DFT results

Within r²SCANh, In6Se7 in P21/m (+1.6% biaxial strain in the (001) plane) (remark: doubtful) is found to have a calculated energy band gap of 0.8 eV. In experiments on unstrained In6Se7 (monoclinic, In6Te7 type, P21/m), the band gap is 0.34 eV (indirect).
hexagonal Mo2SSe3 in P-6m2 (ε_biax = -1% in the (0001) plane) was studied in SCAN, where its calculated lowest direct band-gap energy E_dir equals 1.099 eV.
As2O5 in Fdd2 (+1.2% biaxial strain in the (100) plane) was studied in MACE-MPA-0 (machine-learned potential), where its volume equals 17 A^3/atom. When unstrained As2O5 (P212121) is measured, the volume is 12.07 Å³/atom (diffraction).
Within PET-MAD-S 1.6 (machine-learned potential), rhombohedral CaMgPI in R3m is found to have an E_f of -1.4 eV/atom.
Within SevenNet-l3i5 (machine-learned potential), tetragonal InGa4As5 in I-4m2 (ε_biax = -3% in the (110) plane) is found to have a strain energy per atom of 12.14 meV/atom and a mean in-plane stress σ_∥ (positive = tensile) of -2.626 GPa.
Within DFT-PBEsol, rutile SnO2 in P42/mnm is found to have an electron effective mass of 0.19 m₀. Experiment gives it an electron mass of 0.3 m_e (density-of-states).
alpha-LiGaO2 in R-3m (-1.2% uniaxial strain along [11-20]) was studied in MACE-MPA-0+D3(BJ) (machine-learned potential), where its volume equals 9 A^3/atom. Experimentally, unstrained LiGaO2 (Pna21) has a volume of 10.75 Å³/atom (diffraction).
2H-CuInO2 in P63/mmc was studied in HSEsol, where its calculated energy band gap equals 1.7 eV.
Within rigid-ion Morse (force field), cuprite Cu2O (ε_biax = +1.6% in the (001) plane) is found to have a strain energy per atom of -0.545 meV/atom and a mean in-plane stress σ_∥ (positive = tensile) of -0.434 GPa.
orthorhombic AlB7N8 in Cmm2 was studied in PBE+D3(BJ), where its calculated lowest direct band-gap energy E_dir equals 4.004 eV.
Within DFT-PBEsol, trigonal NbWCN in P3m1 is found to have an E_f of -0.7 eV/atom.
Within DFT-PBE, a sheet of CoMoS2Se2 (+3% uniaxial strain in its plane, at right angles to a shortest lattice vector, other dimensions held) is found to have a workfunction of 4.9 eV.
Within DFT-PBE, orthorhombic Y2GaIn2As in Amm2 (pressurized to 1 GPa) is found to have a volume of 23 A^3/atom.
monoclinic HfGeSi2O8 in Pm was studied in DFT-PBE, where its electron effective mass equals 0.52 m₀.
Within DFT-PBE, orthorhombic Ta2O5 in Pmmn (remark: doubtful: it includes the strain energy of another functional's geometry) is found to have an E_f of -2.8 eV/atom. In the lab, Ta2O5 (phase not stated) shows a formation enthalpy of -2100 kJ/mol (298 K).
Within DFT-PBEsol, ScCu2InO4 in P-3m1 (+2% uniaxial strain along [1-100]) (remark: doubtful) is found to have a m_h* (harmonic average over directions) of 1.445 m₀.
Within WC, a sheet of MoS2 is found to have an electron effective mass of 0.45 m₀.
SnSiO4 in P2 (+2% biaxial strain in the (001) plane, other dimensions held) was studied in DFT-PBEsol, where its ⟨d_NN⟩ equals 1.717 Å, its minimum distance from O to its nearest neighbors equals 1.616 Å and its maximum distance from O to its first-shell neighbors equals 1.941 Å.
GeBiGaSe4 in I-4m2 was studied in optB88-vdW, where its E_f equals -0.2 eV/atom.
monoclinic CSi2 in Cm was studied in DFT-PBEsol, where its volume equals 13 A^3/atom.
Within DFT-PBE, La2ScAlO6 in P4/mmm (remark: doubtful) is found to have a m_h* (harmonic average over directions) of 1.040 m₀.
tetragonal RbCdSb in P4/nmm (+2.4% biaxial strain in (001), no Poisson relaxation) was studied in DFT-PBEsol (remark: without LO-TO splitting), where its maximum zone-center phonon frequency (no LO-TO splitting) equals 133 cm^-1.
tetragonal Ni6AlGe in P4/mmm (sheared by +3.6% between the [001] and [110] axes) was studied in DFT-PBE, where its density of states N(E) averaged over approximately E_F ± 0.2 eV equals 0.828 states/eV per atom, its degree of spin polarisation around E_F equals -38.45 %, its largest on-site spin moment equals 0.187 Bohr magnetons, its strain energy per atom equals 5.265 meV/atom and its shearing stress equals 4.139 GPa.
A sheet of ZrS2 (+1.5% uniaxial strain along the shortest lattice vector) was studied in DFT (LDA), where its lowest optical-branch frequency at the BZ center (negative for an imaginary mode) equals 162.2 cm^-1.